Calculated properties

When hexagonal TiBaO$_3$ [P6$_3$/mmc, hexagonal] is calculated with r2SCAN, the pressure coefficient of the band gap dE_g/dP is 8.4 meV/GPa, the theoretical volume deformation potential of the band gap a$_V$ is -1.30 eV, the theoretical hydrostatic deformation potential of the lowest direct gap (dE/d ln V) is -1.30 eV and the bulk modulus is 155 GPa. In experiments on TiBaO3 (P4mm), the bulk modulus is 162 GPa.
When YLaO$_3$ [P2$_1$/m, monoclinic] is calculated with r2SCAN, the pressure coefficient of the band gap dE_g/dP is -34.6 meV/GPa, the theoretical volume deformation potential of the band gap a$_V$ is 2.88 eV, the theoretical hydrostatic deformation potential of the lowest direct gap (dE/d ln V) is 3.28 eV and the bulk modulus is 83.3 GPa.
We ran r2SCAN on Li2SnTeO6 [Pnn2] and found that its pressure coefficient of the band gap dE_g/dP is 57.3 meV/GPa, its theoretical volume deformation potential of the band gap a$_V$ is -6.07 eV, its theoretical hydrostatic deformation potential of the lowest direct gap (dE/d ln V) is -6.07 eV and its bulk modulus is 106 GPa.
When monoclinic potassium zinc bromide (K2ZnBr4) [P21] is calculated with r²SCAN+rVV10, the pressure coefficient of the band gap dE_g/dP is -19.3 meV/GPa, the theoretical volume deformation potential of the band gap a$_V$ is 0.27 eV, the theoretical hydrostatic deformation potential of the lowest direct gap (dE/d ln V) is 0.27 eV and the bulk modulus is 14.3 GPa.
When Cu$_2$Sm$_2$Ba$_4$O$_9$ [P$\bar{4}$n2, tetragonal] is calculated with r2SCAN (remark: 4f levels left out; 4f moments left out), the pressure coefficient of the band gap dE_g/dP is 4.2 meV/GPa, the theoretical volume deformation potential of the band gap a$_V$ is -0.40 eV, the theoretical hydrostatic deformation potential of the lowest direct gap (dE/d ln V) is -0.41 eV, the logarithmic volume derivative of the magnetic moment is -0.20 and the bulk modulus is 94.9 GPa.
When BiBaS$_2$F [P4/nmm, tetragonal] is calculated with r²SCAN+rVV10, the pressure coefficient of the band gap dE_g/dP is -20.5 meV/GPa, the theoretical volume deformation potential of the band gap a$_V$ is 1.13 eV, the theoretical hydrostatic deformation potential of the lowest direct gap (dE/d ln V) is 0.95 eV and the bulk modulus is 55.2 GPa.
When Zn$_4$Se$_3$S [R3m, rhombohedral] is calculated with r2SCAN, the pressure coefficient of the band gap dE_g/dP is 58.4 meV/GPa, the theoretical volume deformation potential of the band gap a$_V$ is -3.98 eV, the theoretical hydrostatic deformation potential of the lowest direct gap (dE/d ln V) is -3.98 eV and the bulk modulus is 68.1 GPa.
When VBaO$_3$ [Cm, monoclinic] is calculated with r²SCAN+U, the pressure coefficient of the band gap dE_g/dP is -40.3 meV/GPa, the theoretical volume deformation potential of the band gap a$_V$ is 4.66 eV, the logarithmic volume derivative of the magnetic moment is 0.28 and the bulk modulus is 116 GPa.
We ran r2SCAN on Zn$_3$O$_9$S$_2$ [Cmcm, orthorhombic] and found that its pressure coefficient of the band gap dE_g/dP is 41.3 meV/GPa, its theoretical volume deformation potential of the band gap a$_V$ is -3.29 eV, its theoretical hydrostatic deformation potential of the lowest direct gap (dE/d ln V) is -3.29 eV and its bulk modulus is 79.7 GPa.
When Cu3(SeO3)2Cl2 [P-1] is calculated with r2SCAN, the pressure coefficient of the band gap dE_g/dP is -37.8 meV/GPa, the theoretical volume deformation potential of the band gap a$_V$ is 1.07 eV, the theoretical hydrostatic deformation potential of the lowest direct gap (dE/d ln V) is 0.77 eV, the logarithmic volume derivative of the magnetic moment is 0.07 and the bulk modulus is 28.2 GPa.
When EuLiPS$_4$ [I4$_1$/acd, tetragonal] is calculated with r2SCAN, the pressure coefficient of the band gap dE_g/dP is -57.2 meV/GPa, the theoretical volume deformation potential of the band gap a$_V$ is 1.64 eV, the theoretical hydrostatic deformation potential of the lowest direct gap (dE/d ln V) is 1.64 eV, the logarithmic volume derivative of the magnetic moment is 0.02 and the bulk modulus is 28.7 GPa.
When BeGeAs2 [I-42d] is calculated with r2SCAN, the pressure coefficient of the band gap dE_g/dP is -18.6 meV/GPa, the theoretical volume deformation potential of the band gap a$_V$ is 1.43 eV, the theoretical hydrostatic deformation potential of the lowest direct gap (dE/d ln V) is 1.64 eV and the bulk modulus is 77.0 GPa.
When Ca$_2$Ba$_2$SbAsO [I4mm, tetragonal] is calculated with r²SCAN+rVV10, the pressure coefficient of the band gap dE_g/dP is -57.9 meV/GPa, the theoretical volume deformation potential of the band gap a$_V$ is 2.75 eV, the theoretical hydrostatic deformation potential of the lowest direct gap (dE/d ln V) is 2.75 eV and the bulk modulus is 47.4 GPa.
When HgCuSBr [Pmma, orthorhombic] is calculated with r²SCAN+rVV10, the pressure coefficient of the band gap dE_g/dP is 81.3 meV/GPa, the theoretical volume deformation potential of the band gap a$_V$ is -3.81 eV, the theoretical hydrostatic deformation potential of the lowest direct gap (dE/d ln V) is -3.94 eV and the bulk modulus is 46.8 GPa.
We ran r2SCAN on Ca3LaP2N [Immm] and found that its pressure coefficient of the band gap dE_g/dP is -43.4 meV/GPa, its theoretical volume deformation potential of the band gap a$_V$ is 2.88 eV, its theoretical hydrostatic deformation potential of the lowest direct gap (dE/d ln V) is 3.17 eV and its bulk modulus is 66.3 GPa.
We ran r²SCAN+rVV10 on In$_2$Se$_3$ [R$\bar{3}$, rhombohedral] and found that its pressure coefficient of the band gap dE_g/dP is 115 meV/GPa, its theoretical volume deformation potential of the band gap a$_V$ is -5.52 eV, its theoretical hydrostatic deformation potential of the lowest direct gap (dE/d ln V) is -5.76 eV and its bulk modulus is 48.1 GPa. In the lab, In2Se3 (beta' (monoclinic, layered), C2/m) shows a bulk modulus of 41.7 GPa (powder, synchrotron XRD in diamond anvil cell).
When Ca5MnO6 [C2/m] is calculated with r²SCAN+U, the pressure coefficient of the band gap dE_g/dP is -31.4 meV/GPa, the theoretical volume deformation potential of the band gap a$_V$ is 3.84 eV, the theoretical hydrostatic deformation potential of the lowest direct gap (dE/d ln V) is 3.86 eV, the logarithmic volume derivative of the magnetic moment is 0.06 and the bulk modulus is 122 GPa.
When Cu(NH3)2CO3 [P21/c] is calculated with r²SCAN+rVV10, the pressure coefficient of the band gap dE_g/dP is 2.5 meV/GPa, the theoretical volume deformation potential of the band gap a$_V$ is -0.08 eV, the theoretical hydrostatic deformation potential of the lowest direct gap (dE/d ln V) is -0.08 eV, the logarithmic volume derivative of the magnetic moment is 0.05 and the bulk modulus is 29.6 GPa.
When columbite-type NiV2O6 [Pbcn] is calculated with r²SCAN+U, the pressure coefficient of the band gap dE_g/dP is -16.7 meV/GPa, the theoretical volume deformation potential of the band gap a$_V$ is 2.82 eV, the logarithmic volume derivative of the magnetic moment is -0.09 and the bulk modulus is 168 GPa.
When MgCs$_3$H$_5$ [I4/mcm, tetragonal] is calculated with r2SCAN, the pressure coefficient of the band gap dE_g/dP is -127 meV/GPa, the theoretical volume deformation potential of the band gap a$_V$ is 1.56 eV, the theoretical hydrostatic deformation potential of the lowest direct gap (dE/d ln V) is 1.56 eV and the bulk modulus is 12.3 GPa.
We ran r²SCAN+rVV10 on C$_6$H$_8$CaN$_2$O$_8$S$_2$ [P$\bar{1}$, triclinic] and found that its pressure coefficient of the band gap dE_g/dP is -48.4 meV/GPa, its theoretical volume deformation potential of the band gap a$_V$ is 1.17 eV, its theoretical hydrostatic deformation potential of the lowest direct gap (dE/d ln V) is 0.84 eV and its bulk modulus is 24.2 GPa.
When LiYW2O8 [P2/c] is calculated with r2SCAN, the pressure coefficient of the band gap dE_g/dP is -0.9 meV/GPa, the theoretical volume deformation potential of the band gap a$_V$ is 0.08 eV, the theoretical hydrostatic deformation potential of the lowest direct gap (dE/d ln V) is -0.13 eV and the bulk modulus is 83.2 GPa.
When K$_4$Ge$_9$O$_{20}$ [I4$_1$/a, tetragonal] is calculated with r2SCAN, the pressure coefficient of the band gap dE_g/dP is 75.2 meV/GPa, the theoretical volume deformation potential of the band gap a$_V$ is -4.47 eV, the theoretical hydrostatic deformation potential of the lowest direct gap (dE/d ln V) is -4.59 eV and the bulk modulus is 59.4 GPa.
When CdBeTe2 [P-4m2] is calculated with r²SCAN+rVV10, the pressure coefficient of the band gap dE_g/dP is -38.5 meV/GPa, the theoretical volume deformation potential of the band gap a$_V$ is 1.94 eV, the theoretical hydrostatic deformation potential of the lowest direct gap (dE/d ln V) is -4.04 eV and the bulk modulus is 50.4 GPa.